formula & space group & system & functional & remark & result & experiment \\
\hline
AuLaO$_{2}$ & R$\bar{3}$m, No. 166 & wavelength: 193 & HSE06 with independent particles, at long wavelengths & - & long-wave refractive index by independent particles on HSE06's bands 2.09; long-wave birefringence by independent particles on HSE06's bands 0.051 & - \\
FeMn$_{2}$C(011) & P2$_{1}$/c, No. 14 & - & r²SCAN & - & surface energy 1.98 J/m² & - \\
ZnAg$_{2}$SiTe$_{4}$ & Pc, No. 7 & temperature: 600, bands: hse06, carriers: electrons, doping: 19 & AMSET without the carriers' screening of phonons (r²SCAN's bands fitted to HSE06's, with spin-orbit coupling) & - & Seebeck coefficient with 10¹⁹ electrons per cm³ at 600 K by AMSET -210 μV/K; peak power factor with electrons at 600 K by AMSET 6.6 μW/(cm K²); peak power factor with electrons at 600 K by AMSET along the best axis 8.4 μW/(cm K²); ratio of the best axis's peak power factor with electrons at 600 K by AMSET to the worst axis's at that doping 2.7; peak figure of merit with electrons at 600 K for an assumed lattice 0.32 & - \\
Co4PtGa5 & R-3m & (0001) surface & r²SCAN & - & surface energy 1.55 J/m² & - \\
PtRhHf$_{2}$ & Cmcm, No. 63 & - & r²SCAN & - & density 15.06 g/cm³; energy above competing phases 23 meV/atom; cohesive energy 7.06 eV/atom; states at Fermi level 0.43 per eV per atom & - \\
IrSbAs & P21/c & - & r²SCAN+rVV10 & - & bulk modulus 155 GPa & - \\
V$_{2}$CdMg$_{2}$O$_{8}$ & P2$_{1}$/c, No. 14 & - & r²SCAN & - & bulk modulus 76 GPa & - \\
Ir$_{2}$ScO$_{6}$ & P$\bar{3}$1m, No. 162 & - & r²SCAN & - & contrast of the reflectance between polarisations at 633 nm 0 points; mean ε2 of the transitions between bands from 800 to 2500 nm 9.8; mean absorption of a small sphere in water from 700 to 1350 nm 18.7 μm² per μm³; mean absorption of a small sphere in water from 400 to 700 nm 4.4 μm² per μm³ & - \\
NaCu7Ti2Se8 & F-43m & temperature: 300, bands: hse06, carriers: electrons, doping: 19 & perturbation theory (r²SCAN) & - & electronic permittivity, as AMSET was given it 7.9 & - \\
Ca1 N2 Sn1 & R-3m, #166 & carriers: electrons & a thermal average over PBEsol's bands (fitted to HSE06's) & - & electrons' conductivity mass on HSE06's bands 0.214 mₑ & - \\
Na4Ag3Al10Si4 & I4/mmm & pair: Ag Al & PET-MAD, in a cluster expansion on structures that the potential relaxed and DFT didn't & - & disordering temperature by a learned potential's cluster expansion 2590 K; share of antisites at 1000 K by a learned potential's cluster expansion 1.3 %; ordering energy by a learned potential's cluster expansion 84 meV per atom & - \\
chalcopyrite ZnSiP2 & I-42d & - & r²SCAN+rVV10 & - & formation energy -0.40 eV per atom & formation enthalpy -123.9 kJ/mol \\
cubic boron monoarsenide & - & - & QSGW & - & least direct gap by QSGW 4.53 eV & smallest direct gap 4.12 eV (zinc blende, 300 K, spectroscopic ellipsometry) \\
Zr$_{3}$Se$_{4}$ & Cmmm, No. 65 & - & r²SCAN+rVV10 & - & formation energy -1.51 eV per atom & - \\
Be$_{2}$PN$_{3}$ & Pnma, No. 62 & - & r²SCAN & - & net magnetic moment 0.00 μB per atom & - \\
Nb$_{13}$ZrN & P4/mmm, No. 123 & - & r²SCAN & - & net magnetic moment 0.00 μB per atom & - \\
Hg$_{4}$K$_{3}$RbSb$_{4}$Te$_{10}$Se$_{2}$ & P1, No. 1 & - & r²SCAN & - & bulk modulus 13 GPa & - \\
Gd2Y2O4TeF2 & I4/mmm & - & r²SCAN & - & formation energy -3.73 eV per atom & - \\
CdCuGe$_{3}$As$_{5}$ & P1, No. 1 & - & r²SCAN+rVV10 & - & density 5.55 g/cm³; energy above competing phases 13 meV/atom; cohesive energy 3.37 eV/atom & - \\
Cs4Zn2PbSn & Pmmn & (100) surface & r²SCAN & - & ionization potential 1.52 eV & - \\
silver(I) cyanate (AgOCN) & P2$_{1}$/m, No. 11 & - & rev-vdW-DF2 & - & formation energy -0.27 eV per atom & formation enthalpy -95.44 kJ/mol (cyanate) \\
NbW2GeSi5 & I4mm & - & r²SCAN & - & shear modulus 175 GPa; Young's modulus 411 GPa & - \\
SbBrCl$_{2}$ & Pnma, No. 62 & - & HSE06+D3 & - & calculated least direct gap 4.39 eV; density 3.86 g/cm³; energy above competing phases 5 meV/atom & - \\
NiCo$_{2}$Fe & Fm$\bar{3}$m, No. 225 & - & r²SCAN & - & calculated band gap 0.00 eV & - \\
Ru$_{5}$CrB$_{12}$ & P$\bar{6}$m2, No. 187 & spin-orbit: if heavy & r²SCAN & - & logarithmic mean energy of the phonons that couple 33.0 meV; product of λ and the phonons' mean square energy in r2SCAN, with any correction for spin-orbit coupling 489 meV² & - \\
CoGa4Al & I4/mcm & - & r²SCAN, quasi-harmonic to first order & - & mean linear thermal expansion at 300 K by r2SCAN 16.0 10⁻⁶/K; mean linear thermal expansion from 300 to 1000 K by r2SCAN 16.6 10⁻⁶/K; mean Grüneisen parameter at 300 K by r2SCAN 1.84; thermal pressure coefficient at 300 K by r2SCAN 4.69 MPa/K & - \\
Nb$_{2}$TaLiNa$_{2}$O$_{6}$ & P3m1, No. 156 & - & r²SCAN & - & shear modulus 110 GPa; Young's modulus 270 GPa & - \\
Ti$_{5}$Sc$_{12}$N$_{18}$($\bar{2}$23) & P$\bar{1}$, No. 2 & - & r²SCAN & - & surface energy 1.30 J/m² & - \\
Rh$_{3}$Fe$_{8}$Mn & Pmmm, No. 47 & - & r²SCAN & - & largest atomic moment 3.62 μB; magnetisation 2.23 T; size of the spin polarisation at Fermi level 56 %; lead of parallel spins over the best other order 37 meV per magnetic atom & - \\
In$_{2}$MnO$_{4}$ & Fd$\bar{3}$m, No. 227 & temperature: 300 & Boltzmann equation in the hybrid HSE06 & without scattering by spins & mean lattice thermal conductivity in HSE06 at 300 K 19.2 W/(m K); lattice thermal conductivity in its worst direction at 300 K by the Boltzmann equation in HSE06 19.18 W/(m K); ratio of the best direction's lattice thermal conductivity to the worst's at 300 K by the Boltzmann equation in HSE06 1.00 & - \\
SnTi$_{2}$PbO$_{6}$ & R3m, No. 160 & - & r²SCAN & - & density 6.82 g/cm³; energy above competing phases 73 meV/atom; cohesive energy 5.73 eV/atom & - \\
BaCdO$_{4}$ & I4$_{1}$/a, No. 88 & - & r²SCANh & - & electronic permittivity 3.31; lowest optical vibration at Γ -123 cm⁻¹; highest vibration at Γ, with the longitudinal shift 785 cm⁻¹ & - \\